{"formula": "Hf2ZrS6", "sg": "C2/m", "xc": "r²SCAN+D3(BJ)-ATM", "frequency of the lowest Γ-point optical mode (negative values denote imaginary frequencies) [cm-1]": 55.24}
{"formula": "strontium zirconate (SrZrO₃)", "sg": "P4mm, #99", "xc": "GW (G0W0 from LDA)", "calculated minimum direct energy gap [eV]": 5.640}
{"formula": "L10 PdZn", "sg": "P4/mmm", "xc": "DFT (PBE)", "volume per atom [Å³ per atom]": 14.4, "experimental value": "volume 14.06 Å³/atom (diffraction)"}
{"formula": "Mg2CdZn2O5", "sg": "Imm2", "xc": "r2SCAN meta-GGA", "remark": "without LO-TO splitting", "maximum zone-center phonon frequency (no LO-TO splitting) [cm-1]": 609}
{"formula": "ordered Mg₀.₈₇₅Zn₀.₁₂₅O", "sg": "Cmmm, #65", "case": "uniaxial strain ∥ [100]: -2.25%, transverse dimensions constant", "xc": "DFT (PBE)", "me* [mₑ]": 0.35}
{"formula": "InGaO₃", "sg": "Cm, #8", "case": "uniaxial strain ε = -0.8% along [001]", "xc": "CHGNet 0.3.0 (machine-learned potential)", "elastic strain energy [meV atom⁻¹]": 0.286, "uniaxial stress (+ tensile, − compressive) [GPa]": -0.993}
{"formula": "TaNbCN", "sg": "P6̄m2, #187", "case": "biaxial ε∥ = +1%, (0001) plane", "xc": "DFT (PBEsol)", "a [Å]": 3.007, "c-axis length [Å]": 11.37, "volumetric mass density [g cm⁻³]": 11.18, "average nearest-neighbour interatomic distance [Å]": 2.223, "shortest Nb–X distance (X in the first shell) [Å]": 2.223, "longest center-to-vertex distance in the Nb coordination polyhedron [Å]": 2.270}
{"formula": "dinickel silicide (Ni₂Si)", "sg": "Pnma, #62", "xc": "r2SCAN meta-GGA", "D(E) averaged from about 0.4 eV below to about 0.4 eV above EF [states/eV per atom]": 0.399}
{"formula": "SnBi₂Sb₂Te₇", "sg": "P3̄m1, #164", "case": "at 0.5 GPa", "xc": "PET-OMat-S+D3(BJ) (machine-learned potential)", "remark": "without LO-TO splitting", "maximum zone-center phonon frequency (no LO-TO splitting) [cm-1]": 156}
{"formula": "MgZnSn₂O₆", "sg": "R3, #146", "xc": "DFT (PBEsol)", "remark": "doubtful: it includes the strain energy of another functional's geometry", "formation energy per atom [eV atom⁻¹]": -1.88}
{"formula": "MnCuCd2", "sg": "P4/mmm", "case": "-1.2% biaxial strain in the (001) plane", "xc": "DFT (PBEsol)", "calculated bandgap energy [eV]": 0.00}
{"formula": "6H-SiC", "sg": "P63mc", "case": "+1.6% biaxial strain in the (0001) plane", "xc": "HSE06 hybrid DFT", "calculated bandgap energy [eV]": 2.88, "experimental value": "unstrained SiC (α (mainly 6H), P63mc): band gap 2.86 eV (298 K)"}
{"formula": "Y₂Sc₅GaN₈", "sg": "P4/mmm, #123", "xc": "B3LYP", "calculated minimum direct energy gap [eV]": 1.620}
{"formula": "InAlPSb", "sg": "P3m1", "case": "on the lattice of InAlAsSb", "xc": "DFT (PBEsol)", "elastic stiffness coefficient c44 [GPa]": 22.86, "ν_VRH": 0.245, "longitudinal sound speed in the polycrystalline material [km/s]": 4.411, "isotropic aggregate VS [km/s]": 2.564, "elastic Debye temperature θD [K]": 276.7}
{"formula": "CdGaAlSe4", "sg": "I-4", "xc": "DFT-LDA", "compression modulus [GPa]": 41}
{"formula": "α-tin", "xc": "DFT (PBE)", "volume per atom [Å³ per atom]": 37.2, "experimental value": "volume 34.19 Å³/atom (diffraction)"}